DFT results

Q: What does LAK give for BaFe₂O₆ [P-31m] (remark: not the ground state)?
A: The maximum spin magnetic moment on a single atom is 2.713 μB.

Task: estimate the HISS result for TmBi₂O₄Br [P4/mmm] (remark: doubtful: the run may have ended in a false, metastable or unconverged electronic or spin state).
Answer: maximum spin magnetic moment on a single atom 1.949 μB

Q: What does DFT-PBEsol give for NiWO₄ (nickel tungstate) [P-1] (remark: not the ground state; doubtful: two programs disagree under PBEsol)?
A: The maximum spin magnetic moment on a single atom is 1.528 μB.
Measurements on NiWO4 (P2/c) find an ordered moment of 2.25 μB (for Ni, by neutron diffraction, on a single crystal).

Q: What does DFT-PBEsol give for CrAsSiO [P4/nmm] (remark: doubtful: the result may have an error that comes from the set-up or the analysis)?
A: The maximum spin magnetic moment on a single atom is 2.800 μB.

Q: What does BEEF-vdW give for AuCrO2 [R-3m] (remark: not the ground state)?
A: The maximum spin magnetic moment on a single atom is 2.863 μB.

Task: estimate the DFT (LDA) result for Fe2Bi2O7 [C2/m].
Answer: maximum spin magnetic moment on a single atom 2.217 μB

Q: What does DFT-PBEsol give for FeCuO [P4/nmm] (remark: not the ground state)?
A: The maximum spin magnetic moment on a single atom is 2.809 μB.

Q: What does DFT-PBEsol give for SrMoF₆ [P312] ((11-20) biaxial strain, ε = -0.8%)?
A: The maximum spin magnetic moment on a single atom is 1.233 μB, the elastic strain energy is 0.209 meV atom⁻¹ and the average of the two in-plane principal stresses (tension taken as positive) is -0.238 GPa.